DFT results

Crystal; Space group; Case; lab value; Method; Remark; Result
Pd4In3; R-3; -; -; HSE12s; -; calculated E_g 0.0 eV
Zr2TeSe; P-1; -; -; PET-OMat-S (machine-learned potential); -; heat of formation -1.1 eV per atom
Sn6H16O4P2; P-1; -; -; LDA; -; electron effective mass m* 0.51 m_e
InAl2As3; Imm2; -; -; r²SCAN; -; electron effective mass m* 0.10 m_e
CrRh2Pb; I4/mmm; -; -; PBEsol; -; V/N 15 A^3/atom
In2GeTe4; I-4m2; -; -; LDA; -; calculated E_g 0.0 eV
C20H8Cl4N2; P21/c; at 1 GPa; -; rVV10; without LO-TO splitting; highest optical phonon frequency at Γ 3150 cm^-1
C16H4F10N4; P-1; at 4 GPa; -; LDA; -; calculated E_g 1.7 eV
Fe6NiPtN2; I4/mmm; -; -; r²SCAN; -; magnetic moment 1.8 μB per atom
PbAt2; P63mc; -; -; GAM; -; electron effective mass m* 0.21 m_e
HfO2; Pa-3; -; HfO2 (P21/c): volume 11.53 Å³/atom (diffraction); MS2; -; V/N 11 A^3/atom
CoPt6Ni5; Immm; -; -; EAM (force field); without LO-TO splitting; highest optical phonon frequency at Γ 245 cm^-1
Sn4CSi3; Amm2; +0.5% biaxial strain in the (001) plane; -; GFN1-xTB (tight binding); -; "strain-induced change in total energy 0.224 meV/atom; avg. in-plane stress (+ = tension) 0.344 GPa"
Ag2SiSe2S; Cmc21; -; -; PBEsol; -; V/N 22 A^3/atom
BaLaTi2O6; P4/mmm; at 15 GPa; -; v2-sregTM; -; density of states within about 0.2 eV of the Fermi energy 0.248 states/eV per atom
HfCoGe; Pnma; +1.5% biaxial strain in the (010) plane; -; r²SCAN; -; "longest Co bond length in the first coordination shell 2.497 Å; (010) out-of-plane strain -1.369 %"